{"compound": "lithium selenoindate", "space_group": "P3m1, no. 156", "method": "LDA", "volume [Å³ per atom]": 24.6}
{"compound": "RbAgGeF6", "space_group": "P3m1", "system": "+0.8% uniaxial strain along [0001]", "method": "PET-OMAD-S+D3(BJ) (machine-learned potential)", "volume [Å³ per atom]": 14.4}
{"compound": "Rb2CaH4", "space_group": "I4/mmm", "method": "WC", "volume [Å³ per atom]": 20.6, "expt.": "volume = 21.57 Å³/atom (diffraction)"}
{"compound": "Pb2Si", "space_group": "Imm2", "system": "-0.75% uniaxial strain along [100]", "method": "GGA-PBE", "volume [Å³ per atom]": 34.9}
{"compound": "HfZrTiN3", "space_group": "P3m1, no. 156", "system": "(0001)-plane biaxial strain: -1.5%", "method": "PET-OMat-S (machine-learned potential)", "volume [Å³ per atom]": 11.0}
{"compound": "CaMn2Sb2", "space_group": "P-3m1, no. 164", "system": "at 4 GPa", "method": "GGA-PBE", "volume [Å³ per atom]": 23.7}
{"compound": "YSc2In2N5", "space_group": "Cmmm, no. 65", "method": "SevenNet-l3i5 (machine-learned potential)", "volume [Å³ per atom]": 12.9}
{"compound": "MoGeSi", "space_group": "I4mm, no. 107", "method": "LDA", "volume [Å³ per atom]": 13.9}
{"compound": "TaMo2Cu2Al6", "space_group": "Cm, no. 8", "method": "GGA-PBE", "volume [Å³ per atom]": 15.0}
{"compound": "GaAl3N4", "space_group": "Pm, no. 6", "system": "ε_[100] = -1%, uniaxial", "method": "PET-MAD-S 1.6 (machine-learned potential)", "volume [Å³ per atom]": 10.6}
{"compound": "anti-Ruddlesden–Popper Ca4As2O", "space_group": "I4/mmm, no. 139", "method": "r²SCAN", "volume [Å³ per atom]": 22.6}
{"compound": "Sn3GeO8", "space_group": "Cmmm, no. 65", "method": "rigid-ion Morse (force field)", "volume [Å³ per atom]": 11.3}
{"compound": "hexagonal close-packed zinc metal", "method": "SCAN", "volume [Å³ per atom]": 14.5, "expt.": "volume = 15.21 Å³/atom (diffraction)"}
{"compound": "Ba2ZrTiS6", "space_group": "P-3m1", "method": "GGA-PBEsol", "volume [Å³ per atom]": 23.3}
{"compound": "WAl", "space_group": "P-6m2, no. 187", "method": "r²SCAN", "volume [Å³ per atom]": 15.4}
{"compound": "LiNbS3", "space_group": "R-3", "system": "+1.5% uniaxial strain along [1-100]", "method": "PET-OMat-S (machine-learned potential)", "volume [Å³ per atom]": 20.2}
{"compound": "Zn2SSe", "space_group": "P3m1, no. 156", "system": "(0001)-plane biaxial strain: -1.2%", "method": "LDA", "volume [Å³ per atom]": 19.9}
{"compound": "HfCr3N4", "space_group": "Pm-3m, no. 221", "method": "GGA-PBEsol", "remark": "not the ground state", "volume [Å³ per atom]": 9.6}
{"compound": "CdSn3O4", "space_group": "P4mm, no. 99", "method": "rev-vdW-DF2", "volume [Å³ per atom]": 18.0}
{"compound": "CsYTi2O6", "space_group": "P4/mmm", "system": "at 7.5 GPa", "method": "GGA-PBE", "volume [Å³ per atom]": 11.9}
{"compound": "TiNbSiGe", "space_group": "Pmm2, no. 25", "system": "(001)-plane biaxial strain: +1%", "method": "r²SCAN", "volume [Å³ per atom]": 16.0}
{"compound": "Pb2ScTaO6", "space_group": "Pmm2", "method": "MACE-MPA-0 (machine-learned potential)", "volume [Å³ per atom]": 14.2}
{"compound": "GaAlInP3", "space_group": "P3m1", "system": "P3m1 order with 50% unlike pairs", "method": "GFN1-xTB (tight binding)", "volume [Å³ per atom]": 23.1}
{"compound": "Cu6Ir3Pt", "space_group": "P-6m2, no. 187", "system": "at 6 GPa", "method": "GGA-PBEsol", "volume [Å³ per atom]": 12.6}
{"compound": "In2Ga2AlP5", "space_group": "R3m, no. 160", "method": "r²SCAN", "volume [Å³ per atom]": 22.4}
{"compound": "Ti3VAl2C2", "space_group": "P3m1", "system": "+1% biaxial strain in the (0001) plane", "method": "GGA-PBEsol", "volume [Å³ per atom]": 13.3}
{"compound": "rock-salt germanium carbide", "method": "r2SCAN+rVV10", "volume [Å³ per atom]": 10.2}
{"compound": "YLu2ScO6", "space_group": "R3, no. 146", "system": "(11-20)-plane biaxial strain: -0.5%", "method": "r²SCAN", "volume [Å³ per atom]": 14.2}
{"compound": "YRe2SiC", "space_group": "Cmcm, no. 63", "method": "PET-OMat-S (machine-learned potential)", "volume [Å³ per atom]": 15.7}
{"compound": "Co2NCl", "space_group": "P3m1, no. 156", "method": "GGA-PBE", "remark": "doubtful", "volume [Å³ per atom]": 13.1}
{"compound": "TiNbCSi", "space_group": "R3m", "method": "LDA", "volume [Å³ per atom]": 13.1}
{"compound": "fcc Ir", "space_group": "Fm-3m", "method": "GGA-PBEsol", "volume [Å³ per atom]": 14.0, "expt.": "volume = 14.15 Å³/atom (diffraction)"}